First-principles data

Task: estimate the SevenNet-l3i5 (machine-learned potential) result for AsB3O6 [C2].
Answer: atomic volume 11.3 Å3/atom

Q: What does PBEsol give for Si2Y [P6/mmm]?
A: The min. optical phonon freq. at Γ (imag. as negative) is 137.3 cm⁻¹.

Q: What does PBE+U give for In2O6PbZn [P-6m2]?
A: The N(E) within ~0.2 eV of E_F is 0.184 states/eV per atom.

Task: estimate the PBE result for GeSiSn [Pm].
Answer: atomic volume 26.4 Å3/atom

Task: estimate the PBE result for NiSeSn [P213] (constrained to the PtSnSe lattice).
Answer: N(E) within ~0.4 eV of E_F 0.501 states/eV per atom

Task: estimate the revTPSS result for Co6LiP4 [P-6m2] (biaxial ε_∥ = +4.5%, (10-10) plane).
Answer: N(E) within ~0.4 eV of E_F 0.611 states/eV per atom, strain energy per atom 51.25 meV atom⁻¹ and average in-plane stress (tensile positive) 15.80 GPa

Task: estimate the PBEsol result for MnNiZn2Te4 [Pmm2] (-2% biaxial strain in the (001) plane) (remark: doubtful: the k-mesh, or the interpolation on it, may be too coarse).
Answer: magnetic moment per atom 0.42 μB per atom

Q: What does PBEsol give for cotunnite (Cl2Pb)?
A: The static dielectric constant is 28.9.
When it is measured, the static permittivity is 33.5 (293 K, at 500 kHz).

Q: What does PBE+D3(BJ) give for Ag2F6Li [P321]?
A: The calculated VBM–CBM gap is 0.00 eV.

Task: estimate the HSE06@PBE result for KSrH3 [Pm-3m].
Answer: calculated VBM–CBM gap 2.71 eV

Task: estimate the PBEsol result for CrB-type SiY.
Answer: atomic volume 21.1 Å3/atom

Q: What does r2SCAN give for SSeTe4Zn6 [C222]?
A: The electron band mass is 0.13 mₑ.

Q: What does HSEsol give for cubic perovskite CaCl3Cs (biaxial ε_∥ = +1.5%, (110) plane)?
A: The calculated minimum direct band gap is 6.593 eV.

Task: estimate the rigid-ion Morse (force field) result for cubic O3SrZr (at 5 GPa, starting from the Pm-3m structure).
Answer: atomic volume 14.0 Å3/atom
In the lab, O3SrZr (Pnma) at ambient pressure shows a volume of 13.79 Å³/atom (diffraction).

Task: estimate the PBE result for Cd2MgO5Zn2 [C2/m] (-2.25% strain along [100], no Poisson relaxation).
Answer: electron band mass 0.16 mₑ

Task: estimate the PBEsol result for Co2Fe5Ni2Pd [P4/mmm] (under an applied pressure of 6 GPa).
Answer: N(E) within ~0.2 eV of E_F 1.107 states/eV per atom, spin polarisation near the Fermi level -73.62 % and maximum spin magnetic moment on a single atom 2.909 μ_B

Task: estimate the PBE result for alpha-quartz O2Si.
Answer: a-axis length 5.023 Å, lattice parameter c 5.511 Å, calculated density 2.486 g/cc and mean nearest-neighbour distance 1.625 Å
Experiment gives O2Si (P3221) a = 4.91, c = 5.4 Å (low quartz (trigonal), low-temperature form, called beta in source) and a density of 2.65 g/cm³ (β-quartz (low-temperature, trigonal), 298 K).

Q: What does rev-vdW-DF2 give for CaO6PbZr2 [P4/mmm] (remark: doubtful)?
A: The harmonic average of the effective mass of holes over crystal directions is 1.862 mₑ.

Task: estimate the MACE-MPA-0 (machine-learned potential) result for AlN2Ti [P3m1].
Answer: ΔE_f -1.40 eV per atom

Q: What does PET-OMAD-S (machine-learned potential) give for CsKMgTe2 [P-4m2]?
A: The bulk modulus K is 21 GPa.

Task: estimate the PBEsol+D3(BJ) result for zinc-blende SZn (biaxial ε_∥ = -1.5%, (110) plane).
Answer: strain energy per atom 4.127 meV atom⁻¹ and average in-plane stress (tensile positive) -2.175 GPa

Task: estimate the PBEsol result for Al2CoCu [Fm-3m].
Answer: ΔE_f -0.38 eV per atom

Task: estimate the HSE06@PBE result for monoclinic AlGaO3 (biaxial ε_∥ = +2.4%, (010) plane).
Answer: calculated minimum direct band gap 4.544 eV
In experiments on AlGaO3 (alloy, R-3c), the band gap is 6.45 eV (film, XPS energy-loss onset).

Q: What does SevenNet-l3i5 (machine-learned potential) give for AlO7ScSi2 [C2]?
A: The atomic volume is 10.7 Å3/atom.